TiSiC₂ (space group P3m1, no. 156) was studied in GW (G0W0 from PBE), where its computed band gap equals 1.62 eV.

Within PET-OMat-S (machine-learned potential), Ge₃Hf₃N₈ (space group P-6, no. 174) (remark: without LO-TO splitting) is found to have a highest zone-center phonon of 834 cm-1.

Within GW (G0W0 from LDA), cubic perovskite BaTiO₃ is found to have a computed band gap of 3.00 eV. Experiment gives BaTiO3 (Pm-3m) a band gap of 3.41 eV (thermal gap from high-temperature equilibrium conductivity (above 600 C), conductivity minimum vs PO2).

cubic perovskite RbZnF₃ (biaxially strained by +1% in the (111) plane) was studied in SevenNet-l3i5 (machine-learned potential), where its volume equals 14.8 Å³/atom. Experiment gives unstrained RbZnF3 (P63/mmc) a volume of 14.50 Å³/atom (diffraction).